First-principles data

compound, space group, system, functional, calculated smallest direct gap [eV], experimental value
arsenic(V) fluoride (AsF5), I4/m, +0.5% biaxial strain parallel to (001), HSE06@PBE, 5.896, -
GeSi7, Amm2, "+1% uniaxial deformation along [001], cell otherwise fixed", WC, 0.797, -
weberite-type Y3TaO7, C222_1, +2% [010] uniaxial strain, optB88-vdW, 3.783, -
BaMg2P2, P-3m1, +1.2% biaxial strain parallel to (10-10), GW (G₀W₀@LDA), 2.421, -
Ga5Al3N8, Cm, -, PBE0@PBE, 4.643, -
rhombohedral BaTiO3, R3m, +3% biaxial strain in the (0001) plane, GGA-PBE, 2.998, "unstrained BaTiO3 (tetragonal, P4mm): smallest direct gap = 3.13 eV (single crystal, 298 K, from k^2 extrapolation, optical absorption edge)"
Sb2SeTe2, -, "nanosheet, uniaxially strained by +3% along a shortest lattice vector, transverse dimensions unchanged", HSE06@PBE, 1.163, -
rhombohedral double perovskite Ba2BiTaO6, -, "biaxially strained by +1.6% in the (0001) plane, cell otherwise fixed", GGA-PBEsol, 2.512, "Ba2BiTaO6 (R-3): band gap = 3.2 eV (film, 40 nm, optical absorption)"